Calculations on a (10-12) slab of Ti4AlC3 (titanium aluminum carbide) (P6_3/mmc) with r²SCAN yield a work function of 3.5 eV. With r2SCAN+rVV10, we obtain for Lu2PtC (lutetium platinum carbide) (R-3m) a net moment of 0.0 μB/atom. Calculations on Ag3Au3Sn10P12 (silver gold tin phosphide) (R3m) (temperature: 300) with r2SCAN+rVV10 yield a lattice thermal conductivity in its best direction at 300 K by the Boltzmann equation in r2SCAN of 0.49 W/(m K), a mean lattice thermal conductivity with one isotope of each element at 300 K by the Boltzmann equation in r2SCAN of 0.44 W/(m K), a share of the heat-carrying phonons' scattering that is by four-phonon collisions at 300 K by the Boltzmann equation in r2SCAN of 33.7 %, a free path beyond which half of the heat is carried at 300 K by the Boltzmann equation in r2SCAN of 1.9 nm, a lattice thermal conductivity along a at 300 K by the Boltzmann equation in r2SCAN of 0.42 W/(m K) and a lattice thermal conductivity along b at 300 K by the Boltzmann equation in r2SCAN of 0.42 W/(m K). Calculations on orthorhombic zinc germanium nitride (Pna2_1) with r²SCAN yield a lattice thermal conductivity along a at 300 K by the Boltzmann equation in r2SCAN of 60.82 W/(m K), a lattice thermal conductivity along b at 300 K by the Boltzmann equation in r2SCAN of 62.92 W/(m K), a lattice thermal conductivity along c at 300 K by the Boltzmann equation in r2SCAN of 65.20 W/(m K), a free path beyond which half of the heat is carried at 300 K by the Boltzmann equation in r2SCAN of 450.8 nm, a mean lattice thermal conductivity with one isotope of each element at 300 K by the Boltzmann equation in r2SCAN of 68.01 W/(m K) and a share of the heat-carrying phonons' scattering that is by four-phonon collisions at 300 K by the Boltzmann equation in r2SCAN of 3.6 %. Calculations on Mo4TcGeB2 (I4/mcm) with linear response in r2SCAN yield an electron-phonon coupling λ of 1.27. With HSE06, we obtain for ScCaAsF2 (P6_3mc) a calculated band gap of 2.0 eV. Calculations on Hf3ZrC4 (R-3m) with r²SCAN yield an energy of formation of -1.1 eV/atom. With full matrix elements in PBEsol, on HSE06's bands, we obtain for RbRhTe2 (rubidium rhodium telluride) (R-3m) (carriers: electrons) an electron mobility from full matrix elements of 1000 cm²/(V s). With r²SCAN, we obtain for Ca2LuS3 (calcium lutetium sulfide) (P-3m1) a volume of 22 Å³/atom. Calculations on AlB2-type Ga2Ba (P6/mmm) with r2SCAN+rVV10 yield a shear modulus of 29 GPa and a Young's modulus of 71 GPa. Calculations on a (20-25) slab of Li-Ca-Pd compound LiCa2Pd3 (R-3m) with r²SCAN yield a surface energy of 0.9 J/m2. With HSE06, we obtain for SiSF8 (P2_1/m) a calculated band gap of 7.6 eV. With r2SCAN+rVV10, we obtain for Cd2Ni3O8 (cadmium nickel oxide) (C2/m) a shear modulus of 60 GPa and a Young's modulus of 161 GPa. With r²SCAN, we obtain for the CsGe2Br5(101) surface (P1) a surface energy of 0.1 J/m2. With r2SCAN+rVV10, we obtain for SrLa3Te4 (strontium lanthanum telluride) (Pm-3m) an energy of formation of -1.9 eV/atom. Calculations on a (010) slab of Ag2InAlTe4 (silver indium aluminum telluride) (Pc) with r²SCAN yield a surface energy of 0.3 J/m2. Calculations on KSi2As3 (C2/c) (temperature: 300) with r²SCAN yield a lattice thermal conductivity along c at 300 K by the Boltzmann equation in r2SCAN of 0.42 W/(m K). Calculations on BF3 (boron trifluoride) (P-1) with HSE06+D3 yield a volume of 15 Å³/atom. When BF3 (P-1) is measured, the volume is 14.54 Å³/atom (diffraction). Calculations on B1 aluminum phosphide (spin-orbit: if heavy) with r2SCAN with the coupling to phonons yield a Sommerfeld coefficient γ in r2SCAN, with any correction for spin-orbit coupling of 2.65 mJ/(mol K²). Calculations on WBSe3 (R3m) with r2SCAN+rVV10 yield a volume of 19 Å³/atom. Calculations on Li3Pd4Be16Si (lithium palladium beryllium silicide) (P-43m) (spin-orbit: if heavy) with r²SCAN yield a resistivity at 300 K of a square wire 8 nm wide in r2SCAN, with any correction for spin-orbit coupling of 46.6 μΩ cm. Calculations on LuSb3O6 (R-3) (gap: HSE06, wavelength: 589, thickness: 500) with r2SCAN with independent particles and HSE06's gap, at 589 nm yield a refractive index at 589 nm, if that lies below the direct gap of 2.27 and a birefringence at 589 nm, if that lies below the direct gap of 0.077. With r2SCAN+D4, we obtain for Li2LuCu2Te4 (C2/m) an energy of formation of -0.9 eV/atom. With r²SCAN, we obtain for NaLaSn2(P2S6)2 (P1) a volume of 23 Å³/atom. With r²SCAN, we obtain for the Li-La-Pr-Ga compound Li2La2Pr4Ga (I4/mmm) a volume of 32 Å³/atom. Calculations on TiScSbO6 (P4_2nm) (temperature: 300, grain: 20) with r²SCAN yield a lattice thermal conductivity in its best direction at 300 K by the Boltzmann equation in r2SCAN of 12.88 W/(m K), a mean lattice thermal conductivity with one isotope of each element at 300 K by the Boltzmann equation in r2SCAN of 12.64 W/(m K), a share of the heat-carrying phonons' scattering that is by four-phonon collisions at 300 K by the Boltzmann equation in r2SCAN of 3.5 %, a free path beyond which half of the heat is carried at 300 K by the Boltzmann equation in r2SCAN of 50.8 nm, a lattice thermal conductivity along a at 300 K by the Boltzmann equation in r2SCAN of 12.43 W/(m K) and a lattice thermal conductivity along b at 300 K by the Boltzmann equation in r2SCAN of 12.43 W/(m K). Calculations on the K-Zr-Ni-Bi compound KZr2Ni2Bi3 (P3m1) with r²SCAN yield a calculated least direct gap of 0.56 eV. Calculations on Ga2Ti2O7 (C2/m) with r²SCAN yield a bulk modulus of 154 GPa. Calculations on Sn2Na2K2Sb2IBr (R3m) with HSE06+D3 yield a volume of 32 Å³/atom. With r²SCAN, we obtain for MnFeS2 (manganese iron sulfide) (P-3m1) a density of 4.54 g/cm³, an energy above competing phases of 81 meV/atom, a cohesive energy of 4.20 eV/atom and a states at Fermi level of 0.37 per eV per atom. With r2SCAN+rVV10, we obtain for the defect chalcopyrite zinc indium telluride(100) surface a surface energy of 0.5 J/m2. With r²SCAN, we obtain for Sc4TiO8 (Cm) a volume of 13 Å³/atom.